Simulation summary

K5NaSe3 in P-62m, at 1.5 GPa | DFT (PBE) | (V − V0)/V0: -10.50 %
cubic zirconium nitride | PW91 | formation enthalpy: -1.79 eV atom⁻¹ [lab value: formation enthalpy = -366 kJ/mol, or -1.9 eV/atom (cubic)]
SrLaCuO4 in I4mm, under biaxial strain of -3% in the (001) plane | DFT (r2SCAN) | lattice parameter a: 3.729 Å | c: 12.91 Å | calculated density: 6.551 g cm⁻³ | mean nearest-neighbour (NN) spacing: 2.125 Å | shortest La–neighbor distance in the first coordination shell: 2.377 Å | distance from La to its farthest first-shell neighbor: 2.656 Å
CdInGaTe4 in P222 | DFT (r2SCAN) | V/N: 34.6 Å³/atom
K4P3Br3 in Cm | DFT (PBE) | b-axis length: 8.172 Å | c: 9.435 Å | calculated density: 1.914 g cm⁻³ | mean nearest-neighbour (NN) spacing: 2.825 Å | conventional-cell β: 108.8 deg
Hf2ZrTiO8 in P-42m, -1% biaxial strain in the (001) plane | hybrid DFT (HSE06) | calculated band-gap energy: 5.18 eV
CoPdSi4 in R-3m, ε_[0001] = -1%, uniaxial | DFT (PBEsol) (remark: doubtful: the average over energy may be far from the value at the Fermi level itself, and can even change the other way) | near-Fermi-level density of states (DOS, window half-width ≈ 0.4 eV): 0.226 states/eV per atom
Fe3Co10Pd in P3m1 | DFT (r2SCAN) (remark: doubtful: it includes the strain energy of another functional's geometry) | formation enthalpy: 0.08 eV atom⁻¹
Ni2AuSn in P4/mmm, under biaxial strain of +1.2% in the (001) plane | PET-OMat-S (machine-learned potential) | strain energy per atom: 1.255 meV per atom | average in-plane stress (tensile positive): 1.078 GPa
rutile germanium dioxide in P42/mnm, ε_[100] = -0.8%, uniaxial | HSE06@PBE | calculated band-gap energy: 2.99 eV [lab value: unstrained GeO2 (rutile, P42/mnm): band gap = 4.68 eV (10 K, optical absorption)]
BiRuO3 in R3m | DFT (LDA) | calculated band-gap energy: 0.00 eV
PbCdO2 in C2/m | DFT (LDA) | V/N: 15.2 Å³/atom
FeNi in P4/mmm, on the lattice of FePd | SCAN | net magnetization: 1.93 μ_B/atom [lab value: unstrained Fe0.5Ni0.5 (alloy, Fm-3m): saturation moment per atom = 1.65 μB (magnetisation)]
Cu3PTe4 in I-42m, under biaxial strain of -1% in the (100) plane | WC | calculated band-gap energy: 0.00 eV
Sc2Ti2O7 in C2/m | DFT (r2SCAN) (remark: doubtful) | electron effective mass m*: 3.09 m0
V2PtNiSi4 in Pm | DFT (LDA) | V/N: 13.6 Å³/atom